{"formula": "thallium gallium telluride", "sg": "I4/mcm, no. 140", "experimental value": "band gap 0.84 eV (thermal gap from electrical transport)", "xc": "HSE06@PBE", "calculated band gap [eV]": 0.54}